Calculated properties

With r²SCAN, we obtain for GaAlNP [R3m, rhombohedral] a volume of 15.5 Å³/atom.
Calculations on Li4HfCO6 [C2, monoclinic] (at 16 GPa) with r²SCAN yield a volume of 8.9 Å³/atom.
With r²SCAN, we obtain for hcp Fe [P6_3/mmc, hexagonal] (at 6 GPa) a volume of 9.7 Å³/atom. Experimentally, Fe (Im-3m) at ambient pressure has a volume of 11.84 Å³/atom (diffraction).
With GGA-PBE, we obtain for hcp Cu [P6_3/mmc, hexagonal] (-2% biaxial strain in the (0001) plane) a volume of 11.5 Å³/atom. As measured, unstrained Cu (Fm-3m) has a volume of 11.81 Å³/atom (diffraction).